{"compound": "Sb4SeTe5", "space_group": "Imm2", "system": "(010) surface, 12.3 Å film", "method": "GGA-PBEsol", "mean distance to the closest neighbouring atom [Å]": 2.853, "geometric slab thickness excluding atomic radii [Å]": 15.74, "minimum distance between any two atoms [Å]": 2.728}
{"compound": "VCaGe3 (11-20) surface", "space_group": "P6_3/mmc, #194", "system": "9.2 Å slab", "method": "GGA-PBEsol", "surface energy γ [J/m2]": 1.39}
{"compound": "hcp Hf (0001) surface", "system": "12.5 Å slab", "method": "PET-OMat-S (machine-learned potential)", "surface energy γ [J/m2]": 1.84}
{"compound": "Pt5MnP", "space_group": "P4/mmm, #123", "method": "GGA-PBEsol", "remark": "doubtful", "magnetocrystalline anisotropy energy (MAE, easy axis positive) [meV atom⁻¹]": -0.268, "E_MCA/V (easy axis positive) [MJ/m³]": -2.899}
{"compound": "Ti3N4", "space_group": "Pnma, #62", "method": "GGA-PBEsol", "bulk elastic modulus [GPa]": 236, "experiment": "Ti3N4 (I-43d): bulk modulus 290 GPa (X-ray P-V equation of state in a diamond anvil cell)"}
{"compound": "Ga2Si2O7", "space_group": "P21/c", "method": "GGA-PBEsol", "bulk elastic modulus [GPa]": 121}
{"compound": "Mn11FePt4Pd2Ni2", "space_group": "I4mm", "method": "GGA-PBEsol", "remark": "doubtful", "D(E) averaged from about 0.4 eV below to about 0.4 eV above EF [states/eV per atom]": 0.808, "spin polarisation near the Fermi level [%]": -10.23, "maximum local spin moment [μ_B]": 3.810}
{"compound": "NiIrO4 (110) surface", "space_group": "I4_1md, #109", "system": "6.6 Å slab", "method": "r2SCAN meta-GGA", "D(E) averaged from about 0.2 eV below to about 0.2 eV above EF [states/eV per atom]": 0.419, "spin polarisation near the Fermi level [%]": 5.01, "maximum local spin moment [μ_B]": 1.541}